Crystal, System, Theory, "Near-Fermi-level density of states (DOS, window half-width ≈ 0.2 eV) [states/eV per atom]", Average Fermi velocity [10⁵ m/s], Direction-averaged Drude plasma frequency [eV], Free-carrier plasma energy in the ab plane [eV], ω_p ∥ c [eV], ρ_0λ averaged over transport directions [10⁻¹⁶ Ω m²], experiment
delta′-NbN, uniaxial [0001] strain of -0.8%, PBEsol, 0.208, 4.878, 3.610, 3.372, 4.042, 19.67, "NbN (Fm-3m): plasma energy = 8.89 eV (film, Drude-Lorentz fit to a published dielectric function), plasma energy = 10.6 eV (film, ellipsometry)"